Simulation summary

crystal, symmetry, system, method, computed bandgap energy [eV], measured
ZnCdSe2, No. 160, "(2,2) superlattice", HSE06, 1.7, "ZnCdSe2 (alloy, F-43m): band gap = 2.1 eV (experimental value quoted from Adachi's 2009 compilation)"
CaO, -, -, GW (G0W0@r²SCAN), 6.2, band gap = 7.0 eV